In experiments on unstrained BN (hexagonal, AA' stacking, P63/mmc), the highest zone-centre phonon is 1367 cm⁻¹ (infrared spectroscopy). With r²SCAN+rVV10, we obtain for BN in P-6m2 (+2% biaxial strain in the (0001) plane) (remark: without LO-TO splitting) a highest Γ-point phonon frequency of 1259 cm^-1.

Calculations on tetragonal intermetallic Cu3Co2Ni3 in P-4m2 with EAM (force field) (remark: without LO-TO splitting) yield a highest Γ-point phonon frequency of 306 cm^-1.